LuAsO4 [I41/a] | SevenNet-0+D3(BJ) (machine-learned potential) | volume 11 Å³/atom; vs measured: LuAsO4 (I41/amd): volume 12.53 Å³/atom (diffraction)
ZnIn2SiN4 [I-42m] | HSE06 (remark: without LO-TO splitting) | highest zone-center phonon frequency 794 cm-1